Simulation summary

r2SCAN gives CaFe₂SiN₄ [Pmn2₁, #31] a net magnetic moment μ of 0.00 μB/atom.

r2SCAN+rVV10 predicts that CsPaF₆ [Cmme, #67] has a volume per atom of 19.0 Å³/atom.

r2SCAN predicts that LiCu₂PS₄ [Pmn2₁, #31] has a volumetric mass density of 3.40 g/cm^3, an energy relative to competing phases of -9 meV atom⁻¹ and an atomisation energy per atom of 3.69 eV atom⁻¹.

r2SCAN predicts that Mn₂AlN₄ [Fd3̄m, #227] has a ΔEf of -0.62 eV atom⁻¹.

r2SCAN+rVV10 predicts that ZnTaO₃F [Pc, #7] has a ΔEf of -2.76 eV atom⁻¹.

RPBE against the same structure predicts that Ca(BH4)2 [P3121] (compare: structure) has a DFT-RPBE total energy minus that of the lower structure reported for this attempt of -6 meV atom⁻¹.

HSE06 predicts that La2ZrN2S2 [I4/mmm] has a calculated E_gap of 1.63 eV.

r2SCAN gives EuMnO₂ [P4/mmm, #123] a volume per atom of 13.2 Å³/atom.

r2SCAN gives Mn₃AgC [Pm3̄m, #221] a volume per atom of 13.5 Å³/atom.

r2SCAN gives cobalt metal [P6₃/mmc, #194] a net magnetic moment μ of 1.82 μB/atom. In experiments on Co (phase not stated), the saturation moment per atom is 1.72 μB (saturation moment).

r2SCAN gives LaTiNbO₆ [C2, #5] a shear modulus G of 55 GPa and an E-modulus of 144 GPa.

r2SCAN+rVV10 gives tin(II) selenide [P6₃mc, #186] a volume per atom of 28.8 Å³/atom. As measured, SnSe (Fm-3m) has a volume of 27.27 Å³/atom (diffraction).

r2SCAN predicts that Na₂CuAu₃ [R3̄m, #166] has a K0 of 81 GPa.

G0W0@r2SCAN (with r2SCAN's spin-orbit coupling added) predicts that LiBaAs₇ [Ama2, #40] has a calculated spin-orbit-corrected G0W0 minimum direct gap of 1.86 eV and a calculated Eg,dir − Eg (G0W0+SOC) of 0.24 eV.

r2SCAN predicts that InAlSb₂ [P4̄m2, #115] has a ΔEf of -0.25 eV atom⁻¹.

PBE predicts that cesium strontium bromide [Pnma, #62] has a calculated smallest direct gap of 4.32 eV.